First-principles data

DFT (PBEsol) gives orthorhombic Pr$_{2}$PdSnO$_{7}$ (#74) a ΔH$_{f}$ of -2.20 eV atom⁻¹. r2SCAN+U gives monoclinic ZnV$_{7}$O$_{17}$ (#12) a ΔH$_{f}$ of -2.31 eV atom⁻¹. HSE06+D3 gives WMoSe4 (Pm) a ΔH$_{f}$ of -0.70 eV atom⁻¹. r2SCAN meta-GGA gives monoclinic K$_{2}$C$_{2}$O$_{4}$·H$_{2}$O (#15) a ΔH$_{f}$ of -1.51 eV atom⁻¹. Measurements on it find a formation enthalpy of -1646 kJ/mol for K2C2H2O5 (powder, 298.15 K, solution calorimetry). r2SCAN meta-GGA gives orthorhombic HoReB$_{4}$ (#55) a ΔH$_{f}$ of -0.67 eV atom⁻¹. r2SCAN meta-GGA gives orthorhombic Ti$_{4}$WGe$_{5}$Sb$_{5}$ (#69) a ΔH$_{f}$ of -0.16 eV atom⁻¹. r2SCAN meta-GGA predicts that Na (P42/mnm) has a ΔH$_{f}$ of 0.01 eV atom⁻¹. r2SCAN meta-GGA gives trigonal Hf$_{2}$Nb$_{2}$Ge$_{2}$C$_{3}$ (#164) a ΔH$_{f}$ of -0.65 eV atom⁻¹. r2SCAN meta-GGA gives orthorhombic TiOsIrGa (#42) (non-spin-polarized) a ΔH$_{f}$ of -0.73 eV atom⁻¹. DFT (PBEsol) predicts that KSr2VO5 (I4/mcm) has a ΔH$_{f}$ of -2.64 eV atom⁻¹. r2SCAN+U gives trigonal Ag$_{2}$MnTeO$_{6}$ (#163) a ΔH$_{f}$ of -1.12 eV atom⁻¹. r2SCAN meta-GGA gives cubic V$_{3}$W (#225) a ΔH$_{f}$ of -0.05 eV atom⁻¹.